Calculated properties

Measurements on unstrained CuCl (P63mc) find a volume of 21.25 Å³/atom (diffraction). According to GGA-PBEsol, CuCl (I41/amd) (ε_[100] = +1.6%, uniaxial) has a volume per atom of 20.3 Å3/atom.
At the HSE06@PBE level, InAlO3 (R3c) (+1% (0001) biaxial strain) shows a calculated minimum vertical band gap of 3.926 eV.
According to rigid-ion Morse (force field), TiGeO4 (P-421m) (ε_biax = -2.25% in the (001) plane, all other strains zero) has a strain energy per atom of 19.62 meV/atom and an average in-plane stress (σxx + σyy)/2 (tensile > 0) of -14.85 GPa.
At the rSCAN level, In7AlN8 (Pm) (+0.5% (001) biaxial strain) shows a calculated energy band gap of 0.37 eV.
According to PET-MAD-S 1.6+D3(BJ) (machine-learned potential), a free-standing 2D crystal of BiSbSe3 has a lowest ω_opt(Γ) (< 0 if imaginary) of 42.53 1/cm.
According to GGA-PBEsol, GaAlP2 (Pmc21) has a hole effective mass (harmonic mean over directions) of 0.343 m₀.
Experimentally, MoN (P63mc) has a volume of 10.01 Å³/atom (diffraction). At the GGA-PBEsol level, B1-MoN (Fm-3m) shows a volume per atom of 9.9 Å3/atom.
At the vdW-DF-cx level, CdMgSSe (P3m1) shows a ΔHf of -1.04 eV atom⁻¹.
At the DFT-LDA level, YSc3InN5 (Cm) shows a volume per atom of 11.8 Å3/atom.
At the GGA-PBEsol level, Hf2N (P42/mnm) (+0.75% biaxial strain in the (001) plane) shows a unit-cell parameter a of 5.327 Å, a lattice parameter c of 3.209 Å, a density of 13.53 g/cm3, a ⟨dNN⟩ of 2.223 Å, a minimum first-shell coordination distance d_min of Hf of 2.223 Å and a first-shell Hf bond distance (max.) of 2.228 Å.
Experiment gives RbBr (Fm-3m) a volume of 40.65 Å³/atom (diffraction). According to r²SCAN, rock salt RbBr (Fm-3m) has a volume per atom of 41.5 Å3/atom.
At the GGA-PBEsol level, Li2SbNbO6 (P4/mmm) shows a ΔHf of -1.98 eV atom⁻¹.